GeSi₂N₄ (Pm), (001) biaxial strain, ε = +2% | GFN1-xTB (tight binding) | hole mass (harmonic mean over directions): 2.036 m_e | energy relative to the unstrained cell: 8.736 meV/atom | mean in-plane stress, positive in tension: 5.856 GPa
layered perovskite Sr₂RuO₄, (001) biaxial strain, ε = -0.8% | MACE-MPA-0 (machine-learned potential) | volume: 13.9 Å³/atom; vs expt.: unstrained Sr2RuO4 (I4/mmm): volume = 13.56 Å³/atom (diffraction)
ZrMn₆Sn₆ (P6/mmm) | optB88-vdW | largest spin moment on one atom: 2.221 μB; vs expt.: ordered moment = 2.11 μB (powder, for Mn, 2 K, neutron diffraction)
BaSi (Cmcm) | r2SCAN+D4 (remark: doubtful: it includes the strain energy of another functional's geometry) | formation energy: -0.52 eV/atom; vs expt.: formation enthalpy = -100 kJ/mol (give or take 0.03, by Knudsen effusion)
TaMoS₂Se₂ (P6̄m2) | LDA | formation energy: -0.98 eV/atom
YAlN₂ (P4/mmm) | MACE-MPA-0 (machine-learned potential) | bulk modulus: 169 GPa
MgB₂Si₂ (Pnnm) | PBEsol (remark: without LO-TO splitting) | highest zone-center phonon frequency: 747 cm-1
AlBN₂ (Cm) | PBEsol | theoretical smallest direct gap: 2.991 eV
PbCdSnTe4 (R3m), -4.5% uniaxial strain along [0001], other dimensions held | rev-vdW-DF2 | density of states within about 0.2 eV of the Fermi level: 0.535 states/eV per atom
Ga-III | SCAN | density of states within about 0.2 eV of the Fermi level: 0.345 states/eV per atom | mean Fermi velocity: 17.35 10⁵ m/s
HfSiGe₂ (Pm) | PBE | density of states within about 0.2 eV of the Fermi level: 0.587 states/eV per atom | mean Fermi velocity: 4.126 10⁵ m/s
NbMoO₅ (Amm2), (001) biaxial strain, ε = -1.5% | PBEsol | lattice constant a: 3.739 Å | lattice constant b: 3.776 Å | lattice constant c: 13.07 Å | density: 4.840 g/cm³ | mean distance to the nearest neighbour: 1.876 Å | shortest distance from Nb to its first shell of neighbours: 1.801 Å
LaZnPO (P4/nmm), +1% (100) biaxial strain, out-of-plane dimension fixed | PBE | lowest optical phonon at the zone centre (negative if imaginary): 51.51 cm⁻¹
HgZnTe₂ (R3̄m) | LDA | volume: 24.7 Å³/atom
FeCo₂Pt (P2/m), under +1.12% shear between [010] and [100] | PBEsol | density of states within about 0.2 eV of the Fermi level: 0.911 states/eV per atom | mean Fermi velocity: 2.970 10⁵ m/s | spin polarisation near the Fermi level: -59.59 % | largest spin moment on one atom: 2.660 μB | energy relative to the unstrained cell: 0.574 meV/atom | shear stress: 1.426 GPa
Cd₂SnGeO₆ (R3), (0001) biaxial strain, ε = +1% | PBE+D3+SOC | mean electron effective mass: 0.13 m_e
hexagonal LaBr3 (P63/m), +2.4% biaxial strain in the (0001) plane, other dimensions held | HSE06 | theoretical band gap: 4.57 eV; vs expt.: unstrained LaBr3 (P63/m): band gap = 5.9 eV
HfTi₃O₈ (Immm), (001) biaxial strain, ε = +0.75% | AM05 | theoretical band gap: 1.92 eV
Mg₂GaVP₄ (I4̄) | PET-OMAD-S (machine-learned potential) (remark: without LO-TO splitting) | highest zone-center phonon frequency: 421 cm-1
Ga₆AsSb₅ (Cm), under +0.75% shear between [001] and [010] | r2SCAN (remark: doubtful: the gap is so narrow that the bands may be crossed or inverted) | theoretical band gap: 0.12 eV
HfVSe₄ (P2/m), (100) biaxial strain, ε = +1.5% | PBE+D3(BJ) | longest distance from Hf to its first shell of neighbours: 2.648 Å | strain normal to the (100) plane: -0.872 %
AsI3 (R-3) | PBEsol+D3(BJ) | mean electron effective mass: 0.68 m_e
Li₂BiNbO₆ (R3̄) | revTPSS (remark: doubtful: it includes the strain energy of another functional's geometry) | formation energy: -1.78 eV/atom
LuLaCrGa₆ (F4̄3m) | LDA | net magnetic moment: 0.21 μB/atom